MnP-type rhodium germanide, (001)-oriented surface, 9.7 Å film
functional: r2SCAN meta-GGA
⟨dNN⟩: 2.445 Å
geometric slab thickness excluding atomic radii: 8.395 Å
shortest interatomic distance d_min: 2.433 Å

LaAu2GaSn (P4/nmm, tetragonal)
functional: optB88-vdW
density of states within about 0.2 eV of the Fermi energy: 0.401 states/eV per atom

MoTiTe4 (P-6m2, hexagonal), neutral Te-on-Ti antisite, 24-atom cell, from the pure elements
functional: rev-vdW-DF2
formation energy E_f: 2.94 eV

Sc2Au2Zn3, (100)-oriented film, about 9 Å thick (on the ordered crystal's own axes), with Ag for the outermost Au
functional: HISS
density of states within about 0.2 eV of the Fermi energy: 0.457 states/eV per atom

Ti4VO8 (C2/m, monoclinic), neutral vacancy on the Ti sublattice (site 1 of 3), 26-atom cell, from the pure elements
functional: r2SCAN meta-GGA
formation energy E_f: 2.92 eV

ZrSnS2Se2 (P3m1, trigonal), substitutional Sb on the S site (next to 3 Zr), 1 in 8
functional: vdW-DF-cx
remark: doubtful: it includes the strain energy of another functional's geometry
substitution energy: 3.04 eV

SrCo2Ga2 (P4/nmm), (100) surface, 10.4 Å film
functional: optB88-vdW
vacuum work function: 3.21 eV

Ta2AuAl (I4/mmm, tetragonal), (100)-oriented surface, 7.8 Å film
functional: vdW-DF3-opt1
remark: doubtful: it includes the strain energy of another functional's geometry
specific surface energy: 2.39 J/m^2

AuInSn (F-43m, cubic), neutral He interstitial defect, 24-atom cell, from the pure elements
functional: optB88-vdW
remark: doubtful: it includes the strain energy of another functional's geometry
formation energy E_f: 0.48 eV

HfWSi (Pnma, orthorhombic), substitutional K on the Hf site, 1 in 8
functional: GGA-PBEsol
substitution energy: 5.45 eV

YbAl2Ge2 (P-3m1, trigonal), (0001)-oriented surface, 20.2 Å film
functional: HSE06 hybrid DFT
calculated band gap Eg: 0.00 eV

ScAl2CNO (R-3m, rhombohedral), substitutional Lu on the Sc site (next to 6 C), 1 in 6
functional: r2SCAN meta-GGA
substitution energy: 0.45 eV

InGa6P5As2 (R3m), neutral P vacancy (site 5 of 5), 42-atom cell
functional: DFT-LDA
remark: doubtful
total spin magnetic moment of the cell: 0.000 Bohr magnetons
maximum site-projected spin moment: 0.000 Bohr magnetons

inverse Heusler Fe2CoGe, substitutional Li on the Ge site, 1 in 8
functional: GGA-PBEsol
remark: doubtful
total spin magnetic moment of the cell: 38.69 Bohr magnetons

AlB2-type titanium diboride (P6/mmm, hexagonal), substitutional Nb on the Ti site, 4.17% Nb
functional: GGA-PBEsol
density of states within about 0.4 eV of the Fermi energy: 0.155 states/eV per atom

Ba2NH (P-3m1)
functional: HSE06 hybrid DFT
lattice constant a: 3.911 Å
cell length c: 6.947 Å
density: 5.226 g/cm3
⟨dNN⟩: 2.787 Å
shortest interatomic distance d_min: 2.719 Å

SrIr2B2 (Fddd, orthorhombic)
functional: r2SCAN meta-GGA
lattice constant a: 6.076 Å
b-axis lattice constant: 9.413 Å
cell length c: 10.69 Å
measured: a = 10.723 Å (on the paper's own axes)

Au5Ag4Zn (P4/mmm, tetragonal)
functional: SevenNet-0 (machine-learned potential)
cell volume per atom: 17.7 Å³ per atom

InAlS2 (C2/m, monoclinic), (110)-oriented surface, 15.2 Å film
functional: HSE06 hybrid DFT
remark: doubtful: it includes the strain energy of another functional's geometry
specific surface energy: 0.62 J/m^2

Ba3Hf2ZrO9 (P-3m1, trigonal), substitutional S on the O site (next to 1 Hf and 1 Zr), 1 in 18
functional: HSE06 hybrid DFT
remark: doubtful: it includes the strain energy of another functional's geometry
substitution energy: 3.56 eV

MgZr3 (Pmmn, orthorhombic), (100)-oriented surface, 10.3 Å film
functional: EAM (force field)
specific surface energy: 1.33 J/m^2

Co4Ni (C2/m, monoclinic), (100)-oriented surface, 7.1 Å film
functional: GGA-PBEsol
vacuum work function: 4.61 eV

γ-magnesium orthosilicate, substitutional Ir on the Mg site, 1 in 8
functional: r2SCAN+rVV10
remark: doubtful: it includes the strain energy of another functional's geometry
substitution energy: 7.73 eV

NaFeSO4F (P-1), H substituting for O (site 4 of 4), 1 in 16
functional: r2SCAN meta-GGA
substitution energy: 4.14 eV

Rb3WO3F3 (R3), N substituting for O, 1 in 9
functional: GGA-PBEsol
calculated maximum gap around the Fermi energy: 3.143 eV
calculated occupied-unoccupied gap: 0.442 eV

CaCoMnGe2 (I-4m2), (100) surface, 5.9 Å film
functional: r2SCAN meta-GGA
remark: doubtful
vacuum work function: 3.66 eV

MnRuFeAl (R3m)
functional: GGA-PBEsol
lattice constant a: 4.079 Å
cell length c: 9.967 Å

GaAl2P3 (P31m, trigonal), (10-10)-oriented surface, 17.3 Å film
functional: optB88-vdW
calculated direct gap Eg,dir: 1.862 eV

Cs2LiIrBr6 (P-3m1)
functional: PET-OMAD-S (machine-learned potential)
bulk elastic modulus: 11 GPa

CuAg2TaSSe3 (Cm)
functional: GGA-PBEsol
hole eff. mass (directional harmonic avg.): 0.745 m₀
shear modulus (VRH average): 15.91 GPa
E_Hill: 40.72 GPa
ω_max(Γ) of the simulation cell: 386.3 1/cm
ΔE_mix vs. R3m Ag3TaSSe3 and R3m Cu3TaSSe3: -7.312 meV atom⁻¹
isotropic Poisson ratio (VRH): 0.280

Na2CdSnS4 (I-4, tetragonal)
functional: r2SCAN meta-GGA
enthalpy of formation: -0.97 eV per atom

hexagonal-diamond germanium
functional: PET-OMat-S (machine-learned potential)
cell volume per atom: 24.0 Å³ per atom
measured: Ge (Fd-3m): volume 22.63 Å³/atom (diffraction)